Simulation summary

r2SCAN meta-GGA run on ScB₄ in #127 finished: density ρ = 3.12 g cm⁻³, signed distance to the hull of all other phases (positive above) = 24 meV/atom, crystal binding energy relative to isolated atoms = 6.29 eV atom⁻¹, total DOS at the Fermi energy = 0.11 per eV per atom
DFT (PBE) run on LaSeI in #62 finished: E_form = -1.78 eV atom⁻¹
r2SCAN meta-GGA run on Eu3Cu2Zn2P4 in P-3m1 finished: B_0 = 76 GPa
r2SCAN meta-GGA run on ReCoB in Pnma, no spin finished: volume = 9.8 Å^3/atom [measured: ReCoB (Pnma): volume 9.94 Å³/atom (diffraction)]
r2SCAN+rVV10 run on BeP2O4F4 in I213 finished: E_form = -2.75 eV atom⁻¹
r2SCAN meta-GGA run on BaTcO₃ in #221 finished: magnetic moment per atom = 0.00 μ_B/atom
DFT (PBE) run on HgCdTe₂ in #115 finished: volume = 36.5 Å^3/atom
r2SCAN meta-GGA run on CuMnO₃ in #2 finished: density ρ = 5.74 g cm⁻³, signed distance to the hull of all other phases (positive above) = 7 meV/atom, crystal binding energy relative to isolated atoms = 4.63 eV atom⁻¹
r2SCAN+U run on K2NiIrO6 in C2/c finished: density ρ = 4.91 g cm⁻³, signed distance to the hull of all other phases (positive above) = 20 meV/atom
r2SCAN meta-GGA run on LuCoSi in #129 finished: shear modulus = 76 GPa, E = 187 GPa
r2SCAN+U run on YBiCr₂O₈ in #22 finished: largest atomic magnetic moment = 0.83 μ_B, μ_0M_s = 0.14 T, energy of the lowest non-ferromagnetic order relative to the ferromagnetic state = 7 meV per magnetic atom
r2SCAN+rVV10 run on LiClO₄·H₂O in #1 finished: density ρ = 1.72 g cm⁻³, crystal binding energy relative to isolated atoms = 3.22 eV atom⁻¹